First-principles data

[DFT-r2SCAN] orthorhombic barium silicide (Pnma), (010) plane strained biaxially by +0.75%: computed bandgap = 1.1 eV [experimental value: unstrained BaSi2 (orthorhombic, BaSi2 type, Pnma): band gap = 1.3 eV (300 K, indirect; one of two listed values)]
[PBEsol+U] F2 Hg1 Mn1 (C2/m): computed bandgap = 0.2 eV
[LC-ωPBE] Hf2SSe3 (Pm): computed bandgap = 5.7 eV [experimental value: Hf2SSe3 (alloy, P-3m1): band gap = 1.35 eV (300 K, optical absorption edge)]
[SG4] Cl1 O3 Rb1 U1 (P21/m), +3% strain along the [100] axis, no transverse cell relaxation: computed bandgap = 1.9 eV
[GW (G0W0@r2SCAN)] BaAl2ZrO6 (P4/mmm): computed bandgap = 3.0 eV
[DFT-PBEsol] Ge1 Sc2 Si1 V2 (I4mm): computed bandgap = 0.0 eV
[BLYP] MnRh2Ni6 (C2/m): computed bandgap = 0.0 eV
[DFT-r2SCAN] Ir1 La6 O12 (R-3), (0001) plane strained biaxially by +2%: computed bandgap = 1.1 eV
[PBEsol+DMFT] Fe13 Ga3 (Amm2), under an applied pressure of 5 GPa: computed bandgap = 0.0 eV
[r2SCAN+rVV10] lead disulfide (PbS2) (P63mc): computed bandgap = 0.3 eV
[DFT-HSE06] Al2 Mg1 Se4 (P-42m), P222 ordering: computed bandgap = 3.1 eV
[DFT-HSE06] B1 Ga1 N2 (P3m1), (0001) plane strained biaxially by +1%: computed bandgap = 4.8 eV